DFT results

Within r²SCAN, a boron dopant on a germanium site in lithium niobate-type ZnGeO3 (1/8 substitution) is found to have a theoretical widest gap near the Fermi level of 2.370 eV and a theoretical gap between filled and empty levels of 0.000 eV.

Within HSE, HgCu2GeS2Se2 (Fmm2, no. 42) is found to have a theoretical band gap of 0.85 eV.

Nb5Ta3N12 (Pm, no. 6) was studied in LDA (remark: doubtful: the cells may differ in a second way, such as a distortion that only some of them made, so their differences needn't come from the stated change), where its density of states within about 0.4 eV of the Fermi level equals 0.252 states/eV per atom.

Within r²SCAN, a neutral platinum vacancy (site 5 of 5) in Pt12FeHf3 (P4/mmm, no. 123) (supercell of 32 atoms) is found to have a mean outward shift of the defect site's first shell of neighbours of -0.051 Å and a largest shift of a host atom of 0.115 Å.

As substituting for Se (site 6 of 7) in W3MoSSe7 (Pm) (1 in 14) was studied in r²SCAN+rVV10, where its lattice constant a equals 5.710 Å, its lattice constant b equals 3.296 Å, its lattice constant c equals 12.87 Å, its mean distance from the doped site to its 3 nearest neighbours equals 2.528 Å and its change in volume per atom equals -0.854 %.

Within GGA-PBEsol, Cu2MgSiSTe3 (Cm, no. 8) is found to have a hole mass (harmonic mean over directions) of 0.293 m_e, a shear modulus (Hill average) of 22.21 GPa, a Young's modulus (Hill average) of 59.28 GPa, a Poisson's ratio (Hill average) of 0.334, a longitudinal speed of sound in a polycrystal of 4.224 km/s and a transverse speed of sound in a polycrystal of 2.108 km/s.

the InMgCa (1 0 0) surface (P4/nmm, no. 129) (4.4 Å thick film) was studied in HISS (remark: doubtful: it includes the strain energy of another functional's geometry), where its surface energy equals 0.74 J/m2.

Experiment gives SnO2 (Pbcn) a band gap of 3.74 eV (film, optical transmission). A gold dopant on a tin site in alpha-PbO2-type SnO2 (Pbcn, no. 60) (1/8 substitution) was studied in GGA-PBEsol (remark: doubtful), where its theoretical widest gap near the Fermi level equals 0.667 eV.